{"compound": "alpha-Bi2Mo3O12", "method": "GGA-PBEsol", "cell parameter a [angstrom]": 7.697, "c-axis length [angstrom]": 11.887, "∠(a, c) [°]": 114.57}
{"compound": "α-Zn3P2", "space_group": "#137", "method": "B3LYP", "cell parameter a [angstrom]": 8.240, "c-axis length [angstrom]": 11.679, "experimental value": "a = 8.12, c = 11.47 Å (D5_9 type)"}
{"compound": "tetragonal Na2ZnGe2Se6", "space_group": "#140", "method": "r2SCANh", "cell parameter a [angstrom]": 7.864, "c-axis length [angstrom]": 18.839, "experimental value": "a = 7.757, c = 18.734 Å (293 K, diffraction)"}
{"compound": "YAH (YAlO3)", "method": "r2SCAN meta-GGA", "cell parameter a [angstrom]": 3.456, "c-axis length [angstrom]": 11.365, "experimental value": "a = 3.678, c = 10.52 Å (hexagonal)"}
{"compound": "ReB4", "space_group": "P63/mmc", "method": "PBE+D3", "cell parameter a [angstrom]": 2.910, "c-axis length [angstrom]": 10.779, "experimental value": "a = 2.93, c = 10.815 Å (hexagonal, puckered boron layers linked by B2 dumbbells, 300 K, synchrotron powder XRD)"}
{"compound": "H-phase Ti2AlN", "method": "PBE0", "cell parameter a [angstrom]": 2.960, "c-axis length [angstrom]": 13.553, "experimental value": "a = 2.999, c = 13.65 Å"}
{"compound": "Cs2CuNbSe4", "space_group": "Fddd", "method": "GGA-PBE", "cell parameter a [angstrom]": 5.820, "experimental value": "a = 5.804, b = 14.486, c = 25.418 Å (293 K, diffraction, on the paper's own axes)"}
{"compound": "monoclinic Ba2B6O9(OH)4", "space_group": "#4", "method": "vdW-DF3-opt2", "cell parameter a [angstrom]": 6.805, "b [angstrom]": 8.719, "c-axis length [angstrom]": 8.428, "∠(a, c) [°]": 100.73}
{"compound": "BaHo2ZnO5", "space_group": "Pnma", "method": "r2SCAN0", "cell parameter a [angstrom]": 12.215, "b [angstrom]": 5.656, "c-axis length [angstrom]": 7.001, "experimental value": "a = 12.348, b = 5.715, c = 7.074 Å (diffraction, on the paper's own axes)"}
{"compound": "cubic GdPdBi", "space_group": "#216", "method": "GGA-PBE", "cell parameter a [angstrom]": 6.779, "experimental value": "a = 6.68 Å (single crystal, XRD on crystal facets)"}
{"compound": "monoclinic AlBr3", "space_group": "#14", "method": "PBE0", "remark": "it relaxed far from the starting structure", "cell parameter a [angstrom]": 7.664, "b [angstrom]": 10.330, "c-axis length [angstrom]": 9.400, "∠(a, c) [°]": 95.86}
{"compound": "rhombohedral Tl3AsSe3", "space_group": "#160", "method": "RPBE", "remark": "it relaxed far from the starting structure", "cell parameter a [angstrom]": 10.716, "c-axis length [angstrom]": 8.684, "experimental value": "a = 9.8, c = 7.08 Å"}
{"compound": "MgZn2-type ScFe2", "method": "MS2", "cell parameter a [angstrom]": 4.904, "c-axis length [angstrom]": 7.975, "experimental value": "a = 4.953, c = 8.093 Å (C14 MgZn2 type, polycrystal, X-ray diffraction)"}
{"compound": "CeRu4Sb12", "space_group": "Im-3", "method": "HSEsol", "cell parameter a [angstrom]": 9.195, "experimental value": "a = 9.266 Å (X-ray diffraction)"}
{"compound": "B2 MgAg", "method": "BLYP", "cell parameter a [angstrom]": 3.379, "experimental value": "a = 3.32 Å (B2)"}
{"compound": "HoN", "space_group": "Fm-3m", "method": "vdW-DF2", "cell parameter a [angstrom]": 4.968, "experimental value": "a = 4.87 Å"}
{"compound": "wurtzite CdSe", "space_group": "P63mc", "method": "HSE06 hybrid DFT", "cell parameter a [angstrom]": 4.345, "c-axis length [angstrom]": 7.083, "experimental value": "a = 4.3, c = 7.002 Å (wurtzite)"}
{"compound": "orthorhombic CrB", "method": "GGA-PBE", "cell parameter a [angstrom]": 2.925, "b [angstrom]": 7.836, "experimental value": "a = 2.972, b = 7.865, c = 2.93 Å (powder, X-ray diffraction, on the paper's own axes)"}
{"compound": "triclinic CuWO4", "method": "r2SCAN meta-GGA", "cell parameter a [angstrom]": 4.717, "b [angstrom]": 4.876, "c-axis length [angstrom]": 5.872, "angle between the b and c axes [°]": 87.82, "∠(a, c) [°]": 82.16, "unit-cell parameter γ [°]": 86.95, "experimental value": "a = 4.709, b = 5.845, c = 4.884 Å (triclinic cuproscheelite, powder x-ray diffraction, on the paper's own axes)"}
{"compound": "orthorhombic CsDyZnTe3", "space_group": "#63", "method": "GGA-PBE", "cell parameter a [angstrom]": 4.435, "b [angstrom]": 17.349, "c-axis length [angstrom]": 11.730, "experimental value": "a = 4.384, b = 16.709, c = 11.619 Å (153 K, diffraction, on the paper's own axes)"}
{"compound": "tetragonal Nb5Ge3", "method": "vdW-DF3-opt2", "cell parameter a [angstrom]": 10.165, "c-axis length [angstrom]": 5.128, "experimental value": "a = 10.146, c = 5.136 Å (W5Si3 type)"}
{"compound": "phenakite (Be2SiO4)", "method": "MS2", "cell parameter a [angstrom]": 12.458, "c-axis length [angstrom]": 8.229, "experimental value": "a = 12.45, c = 8.23 Å (phenakite)"}
{"compound": "Cu3SbSe4", "space_group": "I-42m", "method": "GGA-PBEsol", "cell parameter a [angstrom]": 5.626, "c-axis length [angstrom]": 11.200, "experimental value": "a = 5.645 Å (famatinite)"}
{"compound": "rhombohedral TiF3", "space_group": "R-3c", "method": "vdW-DF3-opt2", "cell parameter a [angstrom]": 5.539, "c-axis length [angstrom]": 13.568, "experimental value": "a = 5.426, c = 13.634 Å (VF3 type)"}
{"compound": "spinel Er2CdS4", "method": "revTPSS", "cell parameter a [angstrom]": 11.165, "experimental value": "a = 11.135 Å (spinel)"}
{"compound": "Pd2ZrGa", "space_group": "Fm-3m", "method": "r2SCAN+rVV10", "cell parameter a [angstrom]": 6.388, "experimental value": "a = 6.375 Å (polycrystal, powder XRD)"}
{"compound": "NaMgF3", "space_group": "Pnma", "method": "r2SCAN+D3", "cell parameter a [angstrom]": 5.462, "b [angstrom]": 7.584, "c-axis length [angstrom]": 5.289, "experimental value": "a = 5.481, b = 7.641, c = 5.335 Å (125 K, diffraction, on the paper's own axes)"}
{"compound": "Tl2TeI6", "space_group": "P21/c", "method": "GGA-PBE", "cell parameter a [angstrom]": 8.004, "b [angstrom]": 8.807, "c-axis length [angstrom]": 13.809, "∠(a, c) [°]": 124.63, "experimental value": "a = 7.765, b = 8.174, c = 13.756 Å (X-ray powder diffraction, on the paper's own axes)"}
{"compound": "Y-123 (Ba2YCu3O7)", "method": "r2SCAN+D4", "cell parameter a [angstrom]": 3.810, "b [angstrom]": 3.862, "c-axis length [angstrom]": 11.590, "experimental value": "a = 3.82, b = 3.88, c = 11.662 Å (diffraction, on the paper's own axes)"}
{"compound": "Sr2SnS3F2", "space_group": "Pnma", "method": "GGA-PBE", "cell parameter a [angstrom]": 6.012, "b [angstrom]": 19.099, "c-axis length [angstrom]": 6.031, "experimental value": "a = 5.936, b = 18.842, c = 5.949 Å (diffraction, on the paper's own axes)"}
{"compound": "rhombohedral Sn4As3", "space_group": "#166", "method": "HSEsol", "cell parameter a [angstrom]": 4.046, "c-axis length [angstrom]": 36.599, "experimental value": "a = 4.09, c = 36.06 Å (laitakarite type)"}
{"compound": "monoclinic W10O29", "space_group": "#10", "method": "RPBE", "cell parameter a [angstrom]": 12.345, "b [angstrom]": 3.816, "c-axis length [angstrom]": 24.070, "∠(a, c) [°]": 94.76, "experimental value": "a = 12.08, b = 3.782, c = 23.62 Å (polycrystal, powder X-ray diffraction, on the paper's own axes)"}